Task: estimate the GGA-PBE result for rhombohedral LaYCr₂O₆ in No. 146 (+2% strain along the [0001] axis, no transverse cell relaxation).
Answer: calculated band gap 1.48 eV

Q: What does SevenNet-l3i5 (machine-learned potential) give for InGaSbAs in I212121?
A: The average volume per atom is 29.7 Å³ per atom.

Task: estimate the r²SCAN result for BaMo2As2 in I4/mmm (on the lattice of BaCr2As2).
Answer: DOS within ~0.2 eV of E_F 0.558 states/eV per atom

Q: What does PBE+D3(BJ) give for tetragonal LaLuAl₂O₆ in No. 121?
A: The harmonic average of the effective mass of holes over crystal directions is 1.108 m₀.

Task: estimate the HSE06@PBE result for tetragonal LaYAl₂O₆ in No. 121 (-0.5% equibiaxial strain in (001)).
Answer: calculated band gap 5.38 eV

Q: What does GGA-PBE give for orthorhombic Mn₂AlP₂ in No. 65?
A: The average volume per atom is 15.7 Å³ per atom.

Task: estimate the HSE result for cubic SrTiO₃ in No. 221 (fixed BaTiO₃ cell).
Answer: calculated minimum direct band gap 3.490 eV
Experimentally, unstrained SrTiO3 (perovskite, Pm-3m) has a smallest direct gap of 3.75 eV (ellipsometry).

Task: estimate the DFT-LDA result for rhombohedral ordered ZnSn₀.₅Si₀.₅O₃ in No. 146 (+3% equibiaxial strain in (11-20)).
Answer: average volume per atom 10.0 Å³ per atom

Q: What does r²SCAN give for monoclinic SiC in No. 8?
A: The C-site bond length averaged over the 4 nearest neighbours is 1.770 Å.

Q: What does PET-OMAD-S (machine-learned potential) give for tetragonal PVO₄ in No. 88?
A: The elastic tensor component C44 is 65.87 GPa, the isotropic Poisson ratio (VRH) is 0.344, the longitudinal wave velocity of the polycrystalline aggregate is 7.954 km s⁻¹, the transverse sound velocity v_t of the polycrystalline aggregate is 3.881 km s⁻¹ and the Debye temperature from elastic constants is 631.8 K.

Task: estimate the GGA-PBEsol result for tetragonal Ba₂ZrPbO₆ in No. 123 (fixed Ba₂ZrTiO₆ cell) (remark: doubtful).
Answer: harmonic average of the effective mass of holes over crystal directions 0.788 m₀

Q: What does GGA-PBE give for tetragonal BaHf₃O₆ in No. 123 (fixed BaTi₃O₆ cell)?
A: The mean nearest-neighbor separation is 2.102 Å and the average distance from the Hf site to the atoms in its nearest-neighbour shell is 2.306 Å.

Task: estimate the SevenNet-0 (machine-learned potential) result for Pd3Fe in Pm-3m (on the lattice of Ni3Fe).
Answer: G_VRH 148.1 GPa, isotropic Young's modulus in the Voigt–Reuss–Hill (VRH) scheme 370.1 GPa, elastic tensor component C11 399.4 GPa, elastic tensor component C12 169.3 GPa, elastic tensor component C44 175.4 GPa and isotropic Poisson ratio (VRH) 0.249

Task: estimate the HSE06@PBE result for rutile HfO₂ (+3% strain along the [110] axis, no transverse cell relaxation).
Answer: calculated band gap 5.72 eV
Experimentally, unstrained HfO2 (monoclinic, P21/c) has a band gap of 5.7 eV.

Task: estimate the PBE+D3(BJ) result for GeSi2O6 in C2 (+2% uniaxial strain along [001]).
Answer: calculated band gap 4.54 eV

Task: estimate the RPBE result for hexagonal SiO₂ in No. 181.
Answer: calculated minimum direct band gap 6.068 eV
In the lab, SiO2 (P42/mnm) shows an optical gap of 8.75 eV (single crystal, 290 K, optical absorption threshold).